First-principles data

1. ThCr2Si2-type BaRh2As2: DFT-r2SCAN volume 21.4 Å³/atom
2. HfSiO4 in I41/amd: MACE-MPA-0+D3(BJ) (machine-learned potential) volume 10.8 Å³/atom; vs lab value: volume 10.73 Å³/atom (diffraction)